DFT results

cotunnite-type CaH2 by DFT-PBEsol => atomic volume 11.4 A^3/atom [measured: volume 12.23 Å³/atom (293 K, diffraction)]